Mn2GeSe4 (Pnma): theory against experiment

### Volume
| source | value | notes |
|---|---|---|
| r2SCAN+rVV10 | 23.04 Å³/atom | calculated |
| r2SCAN | 23.47 Å³/atom | calculated |
| expt. | 23.35 Å³/atom | diffraction |